First-principles data

Calculations on MnAuCoGe (space group F-43m) (on the lattice of MnRhCoGe) with r2SCAN+SOC yield a density of states within about 0.2 eV of the Fermi energy of 0.595 states/eV per atom, a largest single-site spin moment (m<sub>max</sub>) of 3.751 μB and a largest orbital moment magnitude on any atom of 0.047 μB. With PBEsol+DMFT, we obtain for rhombohedral Cr<sub>3</sub>Ru<sub>4</sub>Zn (space group R-3m, rhombohedral) a largest long-lived d-shell local moment in the paramagnetic state of 1.194 μB, a max. instantaneous d moment of 2.327 μB and a quasiparticle mass enhancement 1/Z of 1.887. Calculations on trigonal Ta<sub>4</sub>Nb<sub>2</sub>C<sub>3</sub> (space group P3m1, trigonal) with r²SCAN yield a V/N of 13.9 Å³/atom. With WC, we obtain for rhombohedral Zn<sub>2</sub>Pb<sub>3</sub>S<sub>3</sub>Se<sub>2</sub> (space group R-3m, rhombohedral) a V/N of 22.4 Å³/atom. With GGA-PBEsol, we obtain for monoclinic NaZrPO<sub>5</sub> (space group C2/c, monoclinic) a V/N of 12.8 Å³/atom. With PET-OMat-S (machine-learned potential), we obtain for Hg2Pt2Ga (space group P4/mbm) a wavenumber of the lowest-lying optical phonon at the Brillouin zone centre (negative if imaginary) of 16.09 cm^-1. With PET-OMat-S (machine-learned potential), we obtain for rhombohedral PtZn<sub>2</sub>Cu<sub>4</sub> (space group R3m, rhombohedral) a C<sub>44</sub> of 28.94 GPa, a Poisson's ratio (Voigt–Reuss–Hill average) of 0.366, an isotropic aggregate V<sub>P</sub> of 4.157 km/s, a transverse acoustic velocity v<sub>T</sub> in polycrystalline form of 1.914 km/s and a Debye temperature (elastic) of 270.9 K. Calculations on rhombohedral Sc<sub>2</sub>TiLaO<sub>6</sub> (space group R3, rhombohedral) with MACE-MPA-0 (machine-learned potential) yield an E<sub>f</sub> of -3.44 eV per atom. With r²SCAN, we obtain for tetragonal Pu<sub>4</sub>LaCo<sub>3</sub> (space group I4/mcm, tetragonal) (remark: doubtful) an E<sub>f</sub> of 0.01 eV per atom. Calculations on orthorhombic CdAlF<sub>5</sub> (space group Immm, orthorhombic) with GGA-PBEsol yield a theoretical minimum vertical band gap of 4.762 eV. Experiment gives unstrained Ga2SeTe2 (defect zincblende with ordered vacancy planes, F-43m) a band gap of 1.22 eV (optical transmission and reflectance). Calculations on Ga2SeTe2 (space group Imm2) (+2.25% uniaxial strain along [100], other dimensions held) with HSE yield a theoretical bandgap of 1.90 eV. With HSE06+D3, we obtain for alpha-WCl<sub>6</sub> (at 1.5 gigapascals) (remark: doubtful) a harmonic average of the effective mass of holes over crystal directions of 1.244 m_e.